First-principles data

[rigid-ion Morse (force field)] O8 Si3 Ti1 [R-3m], R-3m configuration, 50% heteroatomic pairs: average volume per atom = 18.5 Å³ per atom
[WC] Al3 N1 P1 Sb1 [P3m1] (remark: doubtful: it includes the strain energy of another functional's geometry): formation energy per atom = -0.29 eV per atom
[r²SCAN] Hf1 Se4 Sn1 [P4/mmm], under 4 GPa: volume strain εV = -5.335 %
[optB88-vdW] Au1 Cu1 Pd2 Sn2 [P-3m1] (remark: doubtful: it includes the strain energy of another functional's geometry): formation energy per atom = -0.18 eV per atom
[PBE] Au1 Ga1 O2 [P3m1], using the AuAlO2 cell parameters: average vF = 1.312 10⁵ m/s
[HSE06@PBE] trigonal elemental selenium [P3221], under uniaxial strain of -1% in the [0001] direction: calculated Eg = 1.10 eV [experimental value: unstrained Se (hexagonal, P3121): band gap = 1.79 eV (polycrystal, 298 K, indirect, from fit to absorption edge, photovoltaic absorption edge)]
[MS2] Ga1 Mn1 Pt2 [Fm-3m]: magnetization M = 1.06 μB per atom
[PW91] Al8 Co4 Hf1 [I4/mmm]: calculated Eg = 0.00 eV
[LDA] GeSb2Se2Te2, sheet, -1% uniaxial strain in its plane, at right angles to a shortest lattice vector (remark: doubtful): CBM depth below vacuum = 4.06 eV
[rev-vdW-DF2] Hf1 Nb1 O8 Ti2 [Pmmm], under 4 GPa: calculated Eg = 0.00 eV
[PBEsol] Fe1 Ni1 Pd1 Pt1 [Pmmm], (100)-plane biaxial strain: +2.4%: maximum distance from Pd to its first-shell neighbors = 2.750 Å, out-of-plane strain ε⊥ for the (100) orientation = -3.087 %
[PBE+D3(BJ)] Re1 Se4 Zr1 [P-6m2]: formation energy per atom = -0.63 eV per atom
[HSE06] Hg1 Pb1 S1 Se1 [Pmm2]: calculated Eg = 1.00 eV
[PBEsol] ScAlO3 (scandium orthoaluminate) [R32], under 2 GPa: average volume per atom = 10.0 Å³ per atom [experimental value: ScAlO3 (Pnma) at ambient pressure: volume = 9.30 Å³/atom (293 K, diffraction)]
[PBE] Ni6AlSn6 [P6/mmm]: magnetization M = 0.00 μB per atom
[PBEsol] Ta3Nb3Zn4 [Amm2]: density of electronic states g(E) within roughly 0.2 eV on either side of the Fermi level = 0.893 states/eV per atom
[PBE] Al1 Ge1 Ni6 [P4/mmm], [001]–[110] shear strain: +1.2%: magnetization M = 0.11 μB per atom
[optB88-vdW] Bi5 S9 Sb1, freestanding sheet (remark: doubtful): ionization potential = 6.35 eV
[HSE06] ordered Zr0.25Hf0.5Ti0.25O2 [C222]: calculated lowest direct bandgap = 4.500 eV
[PBEsol] ordered Ga0.25Al0.75N [P-43m], (001)-plane biaxial strain: -1.6%: me* = 0.42 m0
[MACE-MPA-0 (machine-learned potential)] Al1 As6 Ga3 In2 [Cm], (001)-plane biaxial strain: +0.5%: average volume per atom = 25.8 Å³ per atom
[PBEsol] wurtzite magnesium selenide: lowest optical-branch frequency at the BZ center (negative for an imaginary mode) = 53.79 1/cm, orientationally averaged electronic relative permittivity εr,∞ = 4.725, static refractive index n(0) averaged over directions = 2.174, birefringence n∥ − n⊥ relative to the optic axis = 0.030 [experimental value: MgSe (rock salt, Fm-3m): refractive index = 2.44 (at 589 nm); MgSe (rock-salt, Fm-3m): electronic permittivity = 5.95]
[LDA] Hg1 Pb1 Te2 [P3m1]: formation energy per atom = -0.09 eV per atom
[r²SCAN] rocksalt stannous telluride, under 1.5 GPa: average volume per atom = 31.3 Å³ per atom [experimental value: SnTe (Fm-3m) at ambient pressure: volume = 31.11 Å³/atom (diffraction)]
[r²SCAN] ordered In0.5Ga0.5Te [I222], under 1 GPa: maximum distance from Ga to its first-shell neighbors = 3.598 Å, volume strain εV = -3.697 %
[HSE06@PBE] Zn5S2SeTe2 [Imm2]: calculated Eg = 1.79 eV
[r²SCAN] wurtzite GaN [P63mc]: average volume per atom = 11.4 Å³ per atom [experimental value: volume = 11.52 Å³/atom (diffraction)]
[PBE] ordered K0.5Na0.5Co2Se2 [C2/m], (001)-plane biaxial strain: +1.5%: density of electronic states g(E) within roughly 0.2 eV on either side of the Fermi level = 0.791 states/eV per atom, spin polarization ratio near the Fermi energy = 29.69 %, maximum local spin moment = 1.001 μB, strain energy = 1.926 meV/atom, avg. in-plane stress (+ = tension) = 1.140 GPa
[PBEsol] InBNSb [R3m], -1.5% uniaxial strain along [11-20]: average transverse strain = 0.351 %
[PBE] C2 Si1 Ti1 [P63mc], (11-20)-plane biaxial strain: +1.6%: lowest optical-branch frequency at the BZ center (negative for an imaginary mode) = 79.80 1/cm
[PBE+D3(BJ)] Mo3 Re1 S4 Se4 [P3m1]: density of electronic states g(E) within roughly 0.4 eV on either side of the Fermi level = 0.257 states/eV per atom, maximum local spin moment = 0.001 μB
[PBEsol] O7 Sb2 Sn2 [Fd-3m]: lowest optical-branch frequency at the BZ center (negative for an imaginary mode) = -207.9 1/cm